Compound & Symmetry & System & Theory & Remark & Result & experiment \\
\hline
L12 PtNi3 & Pm-3m & (111) surface, 6.3 Å film & PBEsol & doubtful: it includes the strain energy of another functional's geometry & surface formation energy 2.16 J/m^2 & - \\
VCrP2Se8 & C2 & - & r²SCAN+rVV10 & - & cell volume per atom 23.7 Å^3/atom & - \\
FeCo$_{2}$Ni$_{2}$ & I4/mmm & - & PET-OMat-S (machine-learned potential) & - & lowest Γ-point phonon frequency excluding acoustic modes (imaginary reported as negative) 104.5 cm⁻¹ & - \\
Ca2AsCl & P3m1 & neutral Ca vacancy (4-fold site), under +1.5% of biaxial strain in the (0001) plane (on the ordered crystal's own axes), 36-atom cell, from the pure elements & PBE+D4 & doubtful: it includes the strain energy of another functional's geometry & defect formation enthalpy ΔH$_{f}$ 4.65 eV & - \\
Al6P5As & P3m1 & neutral P vacancy (site 2 of 5), 36-atom cell & PBEsol0 & doubtful & theoretical maximum bandgap in the neighbourhood of the Fermi energy 0.720 eV; net spin magnetic moment per cell 1 μ_B & - \\
NiAs-type BiNi & P63/mmc & - & PET-OMat-S (machine-learned potential) & - & formation enthalpy -0.01 eV per atom & formation enthalpy -1.85 kcal/mol (298 K) \\
herzenbergite (SnS) & - & (010)-oriented surface, 4.0 Å film & HSE06@PBE & - & theoretical band gap 1.84 eV & bulk SnS (herzenbergite, Pnma): band gap 1.1 eV (indirect) \\
SnSi$_{5}$C$_{6}$ & P3m1 & In-for-Sn substitution (In$_\text{Sn}$), 1 in 4 & PBE+D3(BJ) & doubtful: it includes the strain energy of another functional's geometry & substitution energy 0.72 eV & - \\
In$_{2}$Ga$_{3}$As$_{5}$ & C2 & - & MACE-MPA-0 (machine-learned potential) & without LO-TO splitting & top zone-centre optical mode 240 cm⁻¹ & In0.4Ga0.6As (alloy, F-43m): highest zone-centre phonon 260 cm⁻¹ (far-infrared reflectivity) \\
WMoSi$_{4}$(110) surface & P4/mmm & 4.5 Å film & PBEsol & - & average nearest-neighbor distance ⟨d$_{NN}$⟩ 2.520 Å; film thickness t from the outermost nuclear positions 2.610 Å; shortest interatomic distance 2.501 Å & - \\
In$_{2}$GaAlP$_{4}$ & P1 & Zn-for-Ga substitution (Zn$_\text{Ga}$), under -2% of biaxial strain in the (001) plane (on the ordered crystal's own axes), 1 in 4 & PBEsol & - & cell length a 3.918 Å; b lattice parameter 6.788 Å; unit-cell edge length c 7.049 Å; average distance from the impurity site to the 4 nearest atoms 2.343 Å; ΔV$_{atom}$/V$_{atom}$ 0.126 % & - \\
Cs2LiIrC6N6 & Fm-3m & - & PBEsol & - & theoretical maximum bandgap in the neighbourhood of the Fermi energy 5.381 eV; theoretical energy of the lowest unoccupied state relative to the highest occupied state 5.381 eV & - \\
MgZnS$_{2}$(11$\bar{2}$0) surface & R3m & 5.8 Å film & PBEsol & - & ionization potential (IP) 6.06 eV & - \\
CsCl-type YCu(110) surface & - & 14.7 Å film & WC & doubtful: it includes the strain energy of another functional's geometry & surface formation energy 1.20 J/m^2 & - \\
YSc3AlN5 & Imm2 & - & PBE & doubtful: the gap is so narrow that the bands may be inverted & hole conductivity effective mass (directional harmonic mean) 0.374 m_0 & - \\
FeRh$_{2}$Sb(100) surface & I4/mmm & 6.1 Å film & PBE & - & work function φ 4.48 eV & - \\